Task: estimate the PET-MAD-S 1.6 (machine-learned potential) result for BaMg2S3 (P-3m1).
Answer: lowest ω_opt(Γ) (< 0 if imaginary) 90.77 cm⁻¹, lattice thermal conductivity (κ_xx + κ_yy + κ_zz)/3 at 300 K 2.135 W/mK, basal-plane (⊥ c) lattice thermal conductivity at T = 300 K 2.355 W/mK, phonon thermal conductivity along the c-axis at 300 K 1.696 W/mK and average lattice thermal conductivity of the isotopically pure crystal at 300 K 2.151 W/mK

Q: What does HSE12s+SOC give for SiGeSb (P-3m1, #164)?
A: The DOS within ~0.2 eV of E_F is 0.027 states/eV per atom.

Q: What does PBEsol+D3 give for LiCa2PO (P4/mmm, #123)?
A: The E_f is -2.00 eV/atom.

Measurements on BiVO4 (I41/amd) find a volume of 14.63 Å³/atom (diffraction).
Q: What does mBEEF give for tetragonal zircon BiVO4 (I41/amd, #141)?
A: The mean atomic volume is 14.4 Å3/atom.

Task: estimate the HSE06 result for SnSi6C2Ge5 (R3m, #160).
Answer: theoretical E_g 0.00 eV

Q: What does vdW-DF3-opt1 give for NaAgCdGeSe4 (I-4, #82) (remark: doubtful: the cell and its end members may not have kept one structure)?
A: The mixing enthalpy with respect to I-4 Na2CdGeSe4 and I-4 Ag2CdGeSe4 is -6.604 meV/atom.

Task: estimate the SevenNet-0 (machine-learned potential) result for Zr4Cu3In (P4/mmm).
Answer: E_f -0.12 eV/atom

Task: estimate the optB88-vdW result for ZrTi2Te6 (P-31m, #162).
Answer: mean atomic volume 28.6 Å3/atom

Task: estimate the SCAN result for NaCdTeI (R3m, #160).
Answer: theoretical E_g 1.53 eV

Task: estimate the r2SCAN+rVV10 result for BiTlSe3 (R3m, #160).
Answer: E_f -0.31 eV/atom

Q: What does HSE06 give for CaYCuSi (F-43m)?
A: The lowest ω_opt(Γ) (< 0 if imaginary) is 97.59 cm⁻¹.

Q: What does HSE06 give for Ca3Se2Te (P-3m1, #164) (P = 1 GPa)?
A: The theoretical direct gap E_g,dir is 3.213 eV.

Task: estimate the PET-OMAD-S (machine-learned potential) result for Hf2GaN (P63/mmc, #194) (remark: without LO-TO splitting).
Answer: highest phonon wavenumber at q = 0 (without LO–TO splitting) 535 cm⁻¹

Task: estimate the optB88-vdW result for Cs2Na2CdP2 (R-3m).
Answer: mean atomic volume 35.6 Å3/atom

Task: estimate the r²SCAN result for ZnTiTa (P4/nmm, #129).
Answer: resistivity ρ at 300 K 30.9 μΩ cm

Q: What does HSE06 give for CsTl2TaO4 (Cm)?
A: The mass per unit volume is 6.689 g/cm^3, the average nearest-neighbor distance is 2.147 Å, the a is 10.86 Å, the unit-cell parameter b is 6.571 Å, the c-axis length is 6.377 Å and the β (conventional cell) is 120.9 °.

Task: estimate the PET-OMat-S+D3(BJ) (machine-learned potential) result for CsSiS3 (P-1, #2) (remark: without LO-TO splitting).
Answer: highest phonon wavenumber at q = 0 (without LO–TO splitting) 555 cm⁻¹

Q: What does rev-vdW-DF2 give for ZrNbGa2Sb2 (P4mm)?
A: The mean atomic volume is 20.4 Å3/atom.

Task: estimate the r2SCAN+D3(BJ)-ATM result for MgSb2O6 (P-31m, #162) (remark: doubtful).
Answer: harmonic mean of the directional hole effective masses 3.057 m0

Task: estimate the r²SCAN result for Ni2CuAl (I4/mmm, #139) (under biaxial strain of +1% in the (001) plane).
Answer: DOS within ~0.2 eV of E_F 0.302 states/eV per atom, mean magnitude of the group velocity on the Fermi surface 7.176 10⁵ m/s, energy relative to the unstrained structure 1.019 meV/atom and mean in-plane stress (negative in compression) 1.168 GPa

Task: estimate the TASK result for Pb4GeSn3 (Amm2, #38).
Answer: DOS within ~0.2 eV of E_F 0.140 states/eV per atom

Task: estimate the PBE0-1/3 result for Al4P2AsSb (Pmm2, #25).
Answer: theoretical direct gap E_g,dir 2.474 eV

Measurements on CaTa2O6 (Pnma) find a volume of 12.41 Å³/atom (diffraction).
Q: What does PBEsol give for CaTa2O6 (P-31m, #162)?
A: The mean atomic volume is 13.2 Å3/atom.

Task: estimate the HSE06 result for CdGaAsSe (R3m, #160).
Answer: E_f -0.57 eV/atom